Calculations on hexagonal LiSnN (P63mc) with r2SCAN+rVV10 yield a bulk modulus of 60 GPa.
Calculations on Sr2NiRh (R3m) with r2SCAN meta-GGA yield a bulk modulus of 26 GPa.
Calculations on Sr3Ag2Au3 (Cmcm) with r2SCAN+rVV10 yield a bulk modulus of 54 GPa.
With r2SCAN+D4, we obtain for rhombohedral BiGeTe3 (R-3) a bulk modulus of 21 GPa.
Calculations on monoclinic BiGaS3 (P21/c) with r2SCAN+rVV10 yield a bulk modulus of 35 GPa.
Calculations on Ge2SbTe4 (C2/m) with r2SCAN+rVV10 yield a bulk modulus of 40 GPa.
With r2SCAN+rVV10, we obtain for orthorhombic SrIn2O4 (strontium indate) (Pnma) a bulk modulus of 151 GPa.
With r2SCAN+U, we obtain for zircon-type yttrium chromate(V) a bulk modulus of 138 GPa. Experiment gives it a bulk modulus of 136 GPa (zircon, powder, 300 K, high-pressure XRD).